tetragonal HfN<sub>5</sub>Nb<sub>2</sub>Zr<sub>2</sub> (space group No. 107), at 10 GPa by LDA => theoretical band-gap energy 0.00 eV
monoclinic MoTaW<sub>6</sub> (space group No. 10), -2% biaxial strain in the (001) plane by PBEsol => longest Ta bond length in the first coordination shell 2.821 Å, lattice strain perpendicular to the (001) planes 1.924 %
Br<sub>2</sub>CoS<sub>2</sub>V, freestanding sheet, +1.5% biaxial strain in its plane by LDA => magnetic moment 0.33 μB per atom
rhombohedral CdO<sub>3</sub>P (space group No. 146) by PBE0@PBE => theoretical band-gap energy 3.01 eV
tetragonal CdPb<sub>2</sub>Sn<sub>2</sub>Te<sub>5</sub> (space group No. 99) by PBEsol (remark: doubtful) => near-Fermi-level density of states (DOS, window half-width ≈ 0.2 eV) 0.301 states/eV per atom
Nb2O5 (space group Cmmm), +2% uniaxial strain along [001] by PBEsol (remark: doubtful) => average electron effective mass 0.38 mₑ; vs measured: Nb2O5 (α): electron mass 4 m_e (oxygen-deficient, n-type, Seebeck effect)
Cl<sub>8</sub>Nb<sub>3</sub>, freestanding sheet, on the lattice of Nb3Br8 by LDA => average distance from each atom to its closest neighbor 2.456 Å, distance between the outermost atomic planes 3.338 Å, avg. 1NN shell distance (Cl site) 2.485 Å
tetragonal GaO<sub>3</sub>Sc (space group No. 140) by PBEsol => volume per atom 10.3 Å³/atom
monoclinic GaNbTe<sub>4</sub> (space group No. 10) by PBE+D3(BJ) => mean distance between the niobium site and the 6 closest atoms 2.789 Å
cubic BiRb<sub>3</sub> by r²SCAN+D4 (remark: doubtful: it includes the strain energy of another functional's geometry) => formation energy from the elements -0.45 eV per atom
Cu3Au-type NaPb<sub>3</sub> by vdW-DF-cx => volume per atom 29.3 Å³/atom; vs measured: volume 28.93 Å³/atom (diffraction)
NiSi2 (space group Fm-3m) by SCAN => near-Fermi-level density of states (DOS, window half-width ≈ 0.2 eV) 0.279 states/eV per atom, mean Fermi velocity ⟨v<sub>F</sub>⟩ 6.788 10⁵ m/s